crystal & symmetry & case & theory & remark & calculated bandgap [eV] & measured \\
\hline
C10H22Cl4Se2Sn & C2/c & - & HSE06+D3 & - & 4.00 & - \\
CdB2O3F2 & P31m & - & M05 & - & 6.20 & - \\
Ni-Co-Ag compound NiCo6Ag & P4/mmm & - & r2SCAN+rVV10 & - & 0.00 & - \\
barium strontium tin oxide (BaSrSn4O6) & Amm2 & - & HSE06 & - & 1.20 & - \\
ScTi4In5 & P4/mmm & - & MS0 & - & 0.00 & - \\
lanthanum indium sulfide (LaInS2) & R-3m & -1.5% (0001) biaxial strain & r2SCAN & - & 1.78 & - \\
Ag4CuAuNb2Te8 & I-4m2 & at 1.5 GPa & HSE06 & - & 1.66 & - \\
potassium lead bromide (K2PbBr6) & I4/m & - & HSEsol & - & 1.72 & - \\
Ti-Co-Cu compound TiCoCu4 & F-43m & lattice fixed to that of ZrCoCu4 & PBEsol+DMFT & - & 0.00 & - \\
SrHgGeSe4 & Ama2 & - & HSE06 & - & 2.10 & band gap 2.42 eV (powder) \\
1T-ZrSe2 & P-3m1 & at a pressure of 0.5 GPa & HSE06+D3(BJ) & - & 0.47 & ZrSe2 (P-3m1) at ambient pressure: band gap 1.2 eV \\
Au-Pd-In compound Au7Pd2In2 & C2/m & - & MVS & - & 0.00 & - \\
HfCrN & P4/nmm & +2% uniaxial strain along [001] & HSE06 & - & 0.00 & - \\
AgAlGeS4 & I-4 & +1% uniaxial strain along [001] & HSE06 & - & 3.26 & - \\
wadsleyite (Mg2SiO4) & Imma & +2.4% biaxial strain in the (001) plane & M06-2X & - & 9.65 & unstrained Mg2SiO4 (forsterite, Pnma): band gap 8.7 eV (300 K, normal-incidence specular reflectance) \\
niobium arsenide (NbAs) & I4_1md & [001], [110] shear strain component = +2.25% & PBEsol & - & 0.00 & unstrained NbAs (I41md): band gap 0 eV (metallic, no gap) \\
tin carbide (SnC) & P6_3mc & [11-20] axis strained by +1.6%, remaining dimensions unchanged & HSE06@PBE & - & 1.45 & - \\
IrPdNi4Ge4Si2 & I4mm & +0.8% (100) biaxial strain & SOGGA & - & 0.00 & - \\
barium nickel oxide (Ba3NiO4) & R-3c & ε_[0001] = -1%, uniaxial & HSE06 & - & 3.47 & - \\
CaAu2SiS4 & I222 & lattice fixed to that of SrAu2SiS4 & PBEsol & - & 0.85 & - \\
sodium lithium chromium oxide (NaLi2CrO4) & I-42m & - & HSE06 & - & 2.15 & - \\
C13H10N4O5 & C2 & at a pressure of 0.5 GPa & HISS & - & 3.20 & - \\
sodium silver oxide (NaAgO2) & Cmcm & - & HSE06 & - & 2.11 & - \\
Zr2Ti4GeAs2 & Amm2 & at a pressure of 3 GPa & AM05 & - & 0.00 & - \\
Cd3MgS3Se & P4/mmm & - & HSE06 & - & 0.79 & - \\
Ti-W-Rh compound Ti6W5Rh & Immm & - & MS0 & - & 0.00 & - \\
Fe-Ir-Ni-Pd compound FeIr4Ni2Pd & Pm & - & MGGAC & - & 0.00 & - \\
InGaPAs & Pmm2 & -1.6% biaxial strain in the (001) plane & GLLB-SC & - & 0.90 & - \\
gold bromide (AuBr3) & P2_1/c & lattice fixed to that of AuCl3 & LDA & doubtful: the gap is so narrow that the bands may be crossed or inverted & 0.12 & - \\
Co2NiIr2Al5 & P-1 & - & PBEsol & - & 0.00 & - \\
InAl2As3 & Cm & Imm2 order & SCAN0 & - & 2.82 & - \\
tin sulfide (SnS) & - & 2D sheet, lattice fixed to that of SnSe & LDA & - & 1.37 & - \\